At the DFT (PBEsol) level, Ni2AgPb (Fm-3m) shows an average volume per atom of 15 Å³ per atom. At the r²SCAN+D3(BJ) level, TiClI3 (P63mc, No. 186) (remark: doubtful: two programs disagree under rev-vdW-DF2) shows an average volume per atom of 41 Å³ per atom. At the DFT (PBEsol) level, Mg2Pb2SnSe5 (I4/mmm) shows an average volume per atom of 25 Å³ per atom. According to DFT (PBEsol), W5Mo7 (P2/m) (+1% biaxial strain in the (001) plane) has an average volume per atom of 16 Å³ per atom. At the PET-OMAD-S (machine-learned potential) level, Ti4AlC2Te (P-6m2) shows an average volume per atom of 14 Å³ per atom. At the DFT (PBEsol) level, Sn3Ti3CoSeS (P-6, No. 174) shows an average volume per atom of 18 Å³ per atom. According to DFT (PBEsol), kyanite (Al2SiO5) (P-1) (-2.4% uniaxial strain along [100]) has an average volume per atom of 9 Å³ per atom. Experimentally, unstrained Al2SiO5 (P-1) has a volume of 9.17 Å³/atom (diffraction). At the hybrid DFT (HSE06) level, Pt8SeS7 (P1, No. 1) shows an average volume per atom of 17 Å³ per atom. According to DFT (LDA), Kr (Fm-3m, No. 225) has an average volume per atom of 38 Å³ per atom. At the MEAM (force field) level, Fe7Pt (Cmmm) (remark: doubtful: it relaxed to a cell whose proportions differ from the given one's by over 8%) shows an average volume per atom of 12 Å³ per atom. According to DFT (PBEsol), Rb4OsO4 (C2/m, No. 12) has an average volume per atom of 21 Å³ per atom. According to r²SCAN-L, BaBi2Al2O7 (R32, No. 155) (-1% [0001] uniaxial strain) has an average volume per atom of 18 Å³ per atom.